{"compound": "Zr5YN4", "space_group": "C2/m", "method": "r2SCAN", "shear modulus of elasticity [GPa]": 105, "elastic modulus [GPa]": 263}
{"compound": "Nb2GaScO8(110) slab", "space_group": "Cm", "method": "r2SCAN", "E_surf [J/m²]": 0.9}
{"compound": "CoS", "space_group": "R3m", "method": "r2SCAN", "K0 [GPa]": 137}
{"compound": "IrThSb", "space_group": "P63mc", "method": "r2SCAN", "ρ [g/cc]": 12.54, "energy relative to competing phases [meV per atom]": 68, "cohesive energy [eV/atom]": 6.19, "DOS at the Fermi level [per eV per atom]": 0.26}
{"compound": "GaHg3CuTe5(051) slab", "space_group": "C2221", "method": "r2SCAN+rVV10", "E_surf [J/m²]": 0.3}
{"compound": "KNa2CaFe2P3O12", "space_group": "C2/c", "method": "r2SCAN+U, with HSE06's ε∞", "ε(0)": 9}
{"compound": "Be4Co3B2", "space_group": "P-62m", "method": "r2SCAN", "ρ [g/cc]": 5.44, "energy relative to competing phases [meV per atom]": 110, "cohesive energy [eV/atom]": 4.80, "DOS at the Fermi level [per eV per atom]": 0.28}
{"compound": "NbBiNa2O6", "space_group": "P21/c", "method": "HSE06", "volume per atom [Å3/atom]": 12}
{"compound": "B11 CuTi", "method": "r2SCAN, Reuss's bound at 300 K", "BR (300 K, r2SCAN) [GPa]": 138.7}
{"compound": "Mg2InO(OH)3", "space_group": "P21/m", "method": "HSEsol", "volume per atom [Å3/atom]": 10}
{"compound": "β-Sn", "space_group": "I41/amd", "method": "r2SCAN", "formation energy per atom [eV/atom]": 0.1, "experiment": "Sn (grey, Fd-3m): formation enthalpy = -2.1 kJ/mol (relative to white Sn)"}
{"compound": "KHg", "space_group": "Pm-3m", "method": "r2SCAN+rVV10", "volume per atom [Å3/atom]": 35, "experiment": "KHg (P-1): volume = 36.73 Å³/atom (diffraction)"}
{"compound": "raspite-type WPbO4", "method": "r2SCAN", "theoretical band-gap energy [eV]": 3.1, "experiment": "optical gap = 3.75 eV (6 K, exciton band from reflectance with Kramers-Kronig analysis)"}
{"compound": "Zr4ScB4C3", "space_group": "P-3m1", "method": "r2SCAN", "r2SCAN electron-phonon resistivity at 300 K in the lowest-resistivity direction [μΩ·cm]": 19.31}
{"compound": "GeV2O4", "space_group": "Fd-3m", "system": "temperature: 300", "method": "Boltzmann equation in r2SCAN+U", "remark": "without scattering by spins", "average lattice thermal conductivity at 300 K (r2SCAN+U) [W m-1 K-1]": 45.0, "lowest directional κL at 300 K (r2SCAN+U, phonon BTE) [W m-1 K-1]": 44.97, "ratio of κph along the most conductive direction to that along the least conductive (300 K, Boltzmann equation, r²SCAN+U)": 1.00}
{"compound": "PtIr2Ni2", "space_group": "I4/mmm", "method": "PBEsol", "ρ [g/cc]": 18.02, "DOS at the Fermi level [per eV per atom]": 1.41}